Calculations on Li4GeS4 (space group Pnma) with DFT (r2SCAN) yield a computed band gap E_g of 3.0 eV. When Li4GeS4 (Pnma) is measured, the band gap is 4.13 eV (orthorhombic). Calculations on 1T-NbTe2 (space group P-3m1) with hybrid DFT (HSE06) yield a computed band gap E_g of 0.0 eV. Experiment gives NbTe2 (C2/m) a band gap of 0 eV (a metal, no gap). Calculations on BaLa2(TeO6)(O2) (space group P-1) with hybrid DFT (HSE06) yield a computed band gap E_g of 4.3 eV. Calculations on EuLu2F8 (space group C2/m) with hybrid DFT (HSE06) yield a computed band gap E_g of 4.0 eV. Calculations on Sr4SbAs (space group P4/mmm) with r2SCAN+rVV10 yield a computed band gap E_g of 0.0 eV. Calculations on NaTl2AgF6 (space group R3) with hybrid DFT (HSE06) yield a computed band gap E_g of 3.5 eV. With hybrid DFT (HSE06), we obtain for Fr4HgP2 (space group R-3m) a computed band gap E_g of 1.0 eV. Calculations on Nb3O7F (space group Cm) with hybrid DFT (HSE06) yield a computed band gap E_g of 3.9 eV. Experiment gives Nb3O7F (Cmmm) a band gap of 3.39 eV (powder, UV-Vis diffuse reflectance). With hybrid DFT (HSE06), we obtain for LaCe2YP4 (space group P2/m) a computed band gap E_g of 0.0 eV. Calculations on Mg2GaVN4 (space group Pmn21) with hybrid DFT (HSE06) yield a computed band gap E_g of 3.6 eV. With DFT (r2SCAN), we obtain for Zr5Ti (space group Amm2) a computed band gap E_g of 0.0 eV. With hybrid DFT (HSE06), we obtain for MgRhF6 (space group R-3) a computed band gap E_g of 2.2 eV. Calculations on Rb2TlGa3F12 (space group R-3m) with hybrid DFT (HSE06) yield a computed band gap E_g of 6.0 eV. Calculations on Sn3(BF4)F5 (space group P21/c) with hybrid DFT (HSE06) yield a computed band gap E_g of 5.4 eV. With r2SCAN+rVV10, we obtain for KAgZrTe3 (space group P21/m) a computed band gap E_g of 0.3 eV. Calculations on ZrTeS2 (space group P21/m) with hybrid DFT (HSE06) yield a computed band gap E_g of 0.6 eV. With hybrid DFT (HSE06), we obtain for Cs3Sm2AcSe6 (space group C2/m) (remark: 4f levels left out) a computed band gap E_g of 2.8 eV. Calculations on RbNaPbO3 (space group C2/c) with hybrid DFT (HSE06) yield a computed band gap E_g of 2.7 eV. Calculations on Ca2ZnSn (space group Fm-3m) with DFT (r2SCAN) yield a computed band gap E_g of 0.0 eV. Calculations on Y7CoSe5 (space group Cmc21) with DFT (r2SCAN) yield a computed band gap E_g of 0.0 eV. Calculations on TaVRh (space group Amm2) with DFT (r2SCAN) yield a computed band gap E_g of 0.0 eV. Calculations on Rb3K2PuO6 (space group C2/m) with hybrid DFT (HSE06) yield a computed band gap E_g of 3.5 eV. Calculations on Ni2O(SO4) (space group I41/amd) with hybrid DFT (HSE06) yield a computed band gap E_g of 4.1 eV. With DFT (r2SCAN), we obtain for Ac5NpN6 (space group C2/m) a computed band gap E_g of 0.0 eV. Calculations on Sr3As2 (space group Pnma) with hybrid DFT (HSE06) yield a computed band gap E_g of 1.4 eV. Calculations on Rb6HBr3Cl2 (space group C2/m) with hybrid DFT (HSE06) yield a computed band gap E_g of 4.6 eV. Calculations on RbLi2PaBr8 (space group C2/m) with hybrid DFT (HSE06) yield a computed band gap E_g of 2.6 eV. With GW (G0W0 from r2SCAN), we obtain for Y2InSbO7 (space group Imma) a computed band gap E_g of 4.6 eV. When Y2InSbO7 (pyrochlore, Fd-3m) is measured, the optical gap is 2.62 eV. With DFT (r2SCAN), we obtain for Y8AuGe5 (space group I-4) a computed band gap E_g of 0.0 eV. Calculations on K2UTe3O12 (space group R-3m) with hybrid DFT (HSE06) yield a computed band gap E_g of 0.0 eV. Calculations on LaRhGeO (space group P4/nmm) with hybrid DFT (HSE06) yield a computed band gap E_g of 0.0 eV. Calculations on SrSbO2Te (space group Cmcm) with hybrid DFT (HSE06) yield a computed band gap E_g of 0.5 eV.